DFT-PBE run on FeAl in Pm-3m finished: near-Fermi-level density of states (DOS, window half-width ≈ 0.2 eV) = 1.110 states/eV per atom, ⟨v_F⟩ = 3.049 10⁵ m/s, spin polarisation of the electronic states near the Fermi level = -75.48 %, Voigt–Reuss–Hill shear modulus = 98.06 GPa, E_Hill = 248.2 GPa, largest local spin magnetic moment μ_spin = 0.735 Bohr magnetons; vs measured: Young's modulus 260.4 GPa (ordered body centered cubic), ordered moment 0 μB (for Fe)
LAK run on Mo2As2O in No. 166, +3% uniaxial strain along [0001], other dimensions held finished: near-Fermi-level density of states (DOS, window half-width ≈ 0.2 eV) = 0.811 states/eV per atom, energy relative to the unstrained structure = 8.173 meV/atom, uniaxial tensile stress (negative in compression) = 4.114 GPa
DFT-PBE run on NbVW2 in P2/m finished: near-Fermi-level density of states (DOS, window half-width ≈ 0.2 eV) = 0.786 states/eV per atom
DFT-PBE run on HfTa3Si4 in No. 25, at 7.5 GPa finished: near-Fermi-level density of states (DOS, window half-width ≈ 0.2 eV) = 0.415 states/eV per atom
DFT (LDA) run on Sn4Ge3 in No. 12 finished: near-Fermi-level density of states (DOS, window half-width ≈ 0.2 eV) = 0.460 states/eV per atom
DFT-PBE run on Al2PN in No. 115 (remark: doubtful) finished: near-Fermi-level density of states (DOS, window half-width ≈ 0.2 eV) = 0.082 states/eV per atom
DFT-PBEsol run on rock-salt ZrN finished: near-Fermi-level density of states (DOS, window half-width ≈ 0.2 eV) = 0.319 states/eV per atom, ⟨v_F⟩ = 10.65 10⁵ m/s, Voigt–Reuss–Hill shear modulus = 159.4 GPa, E_Hill = 400.2 GPa, elastic stiffness constant C11 = 585.6 GPa, elastic stiffness constant C12 = 115.5 GPa; vs measured: shear modulus 159 GPa (NaCl type), Young's modulus 500 GPa (cubic), C11 471 GPa (295 K, neutron scattering), C12 88 GPa (rock salt)
DFT-PBE run on WTaAg2 in No. 44, at 3 GPa finished: near-Fermi-level density of states (DOS, window half-width ≈ 0.2 eV) = 0.938 states/eV per atom, ⟨v_F⟩ = 2.758 10⁵ m/s
DFT-PBE run on PtAg2 in No. 139 finished: near-Fermi-level density of states (DOS, window half-width ≈ 0.2 eV) = 0.422 states/eV per atom, ⟨v_F⟩ = 8.082 10⁵ m/s, polarization-averaged intraband plasma energy = 7.023 eV, unscreened plasma energy in the basal plane = 7.470 eV, unscreened plasma frequency along c = 6.031 eV, product of resistivity and electron mean free path, averaged over directions = 9.174 10⁻¹⁶ Ω m²
WC run on HfZrSi2 in No. 11 finished: near-Fermi-level density of states (DOS, window half-width ≈ 0.2 eV) = 0.236 states/eV per atom
optB88-vdW run on C11b NbSi2 finished: near-Fermi-level density of states (DOS, window half-width ≈ 0.2 eV) = 0.329 states/eV per atom, ⟨v_F⟩ = 6.624 10⁵ m/s
DFT-PBE run on Mg2AuIn in No. 25, -2% biaxial strain in the (010) plane finished: near-Fermi-level density of states (DOS, window half-width ≈ 0.2 eV) = 0.315 states/eV per atom, ⟨v_F⟩ = 9.917 10⁵ m/s, mean in-plane stress σ_∥ (positive = tensile) = -1.536 GPa
LDA (VWN) run on InTaO2S2 in No. 65 (remark: doubtful) finished: near-Fermi-level density of states (DOS, window half-width ≈ 0.2 eV) = 0.198 states/eV per atom
WC run on LiLaGeP2 in No. 47 finished: near-Fermi-level density of states (DOS, window half-width ≈ 0.2 eV) = 0.300 states/eV per atom
DFT-r2SCAN run on VZn3 in No. 221 finished: near-Fermi-level density of states (DOS, window half-width ≈ 0.2 eV) = 0.456 states/eV per atom, ⟨v_F⟩ = 3.897 10⁵ m/s
DFT-r2SCAN run on Ag3In3N2Bi2 in No. 99 finished: near-Fermi-level density of states (DOS, window half-width ≈ 0.2 eV) = 0.362 states/eV per atom